DFT results

## Pd (Fm-3m), at 6 GPa
PET-OMAD-S (machine-learned potential) results
longitudinal sound velocity v_l (polycrystalline): 4.706 km/s
shear sound speed (polycrystalline): 1.802 km/s
Debye temperature from elastic constants: 251.6 K
lab value: Pd (Fm-3m) at ambient pressure: longitudinal speed of sound = 4.68 km/s (polycrystal); Pd (cubic, Fm-3m) at ambient pressure: transverse speed of sound = 2.005 km/s (0 K); Pd (fcc, Fm-3m) at ambient pressure: Debye temperature = 275 K (298 K, calorimetric)

## zinc-blende BeS (F-43m), +3% uniaxial strain along [111], other dimensions held
r²SCAN0 results
calculated smallest valence-to-conduction band gap at the same k-point: 7.422 eV

## W2RuCu intermetallic (I4/mmm)
DFT (PBEsol) results
average volume per atom: 14 Å³/atom

## Ti2AlCu (P4mm)
DFT (PBEsol) results
formation energy per atom: -0.2 eV atom⁻¹

## cubic BAs (F-43m)
DFT (PBEsol) results
calculated smallest valence-to-conduction band gap at the same k-point: 3.239 eV
lab value: smallest direct gap = 4.12 eV (zinc blende, 300 K, spectroscopic ellipsometry)

## B2AsSb (R3m), +1.5% uniaxial strain along [0001]
DFT (PBEsol) results
average transverse strain: -0.181 %

## rock-salt BaS (Fm-3m), under biaxial strain of -1.5% in the (111) plane
DFT (PBEsol) results
lowest optical phonon frequency at Γ (imaginary shown as negative): 150.9 cm-1
mean κ_lat (T = 300 K): 7.975 W/(m·K)
lattice thermal conductivity perpendicular to the c axis at 300 K: 7.977 W/(m·K)
κ_L,c(300 K): 7.971 W/(m·K)
directionally averaged lattice thermal conductivity at 300 K without isotope scattering: 8.028 W/(m·K)

## ordered ZnS0.5Te0.5 (P-4m2), under biaxial strain of +1.2% in the (001) plane
PET-OMat-S (machine-learned potential) results
average volume per atom: 25 Å³/atom

## In2AlN3 (indium aluminum nitride) (P-3m1)
DFT (PBEsol) results
remark: doubtful
directionally averaged hole effective mass (harmonic mean): 0.688 m0

## AlPb3 intermetallic (Pm-3m)
DFT (PBE) results
remark: doubtful: the cell and its end members may not have kept one structure
enthalpy of mixing ΔH_mix with respect to pure Fm-3m lead and Fm-3m aluminum: 181.1 meV per atom

## TlI (Fm-3m)
PBE+SOC results
calculated smallest valence-to-conduction band gap at the same k-point: 1.655 eV
lab value: TlI (Cmcm): band gap = 2.87 eV (single crystal, 2 K, polarised reflectance)

## ε-HfH2 (I4/mmm)
DFT (PBEsol) results
elastic modulus C33: 183.5 GPa
elastic modulus C44: 43.56 GPa
directionally averaged bare plasma frequency: 4.035 eV
in-plane Drude plasma frequency: 3.991 eV
intraband plasma frequency ω_p (E ∥ c): 4.122 eV
⟨ρλ⟩ (orientational average): 18.81 10⁻¹⁶ Ω m²